First-principles data

| Crystal | Symmetry | observed | Theory | Result |
|---|---|---|---|---|
| CoCu | P4/mmm | - | PBEsol | bulk resistivity × MFP, directional mean 6.601 10⁻¹⁶ Ω m²; resistivity–mean free path product in the basal plane 6.127 10⁻¹⁶ Ω m²; ρ × λ parallel to the c axis 7.809 10⁻¹⁶ Ω m² |
| FeAg | P4/mmm | - | PW91 | bulk resistivity × MFP, directional mean 7.565 10⁻¹⁶ Ω m²; resistivity–mean free path product in the basal plane 7.152 10⁻¹⁶ Ω m²; ρ × λ parallel to the c axis 8.552 10⁻¹⁶ Ω m² |
| TiAl₅ | P6̄2m | - | PBE | bulk resistivity × MFP, directional mean 11.39 10⁻¹⁶ Ω m²; resistivity–mean free path product in the basal plane 14.40 10⁻¹⁶ Ω m²; ρ × λ parallel to the c axis 8.027 10⁻¹⁶ Ω m²; ΔE_mix vs. P63/mmc Ti and P63/mmc Al -91.33 meV per atom |
| Ni | I4/mmm | Ni (Fm-3m): product of resistivity and mean free path 18.3 10⁻¹⁶ Ω m² (film, 295 K, by Fuchs' model, Fuchs-Sondheimer fit of resistivity against thickness) | PBE | bulk resistivity × MFP, directional mean 4.158 10⁻¹⁶ Ω m²; resistivity–mean free path product in the basal plane 4.167 10⁻¹⁶ Ω m²; ρ × λ parallel to the c axis 4.139 10⁻¹⁶ Ω m² |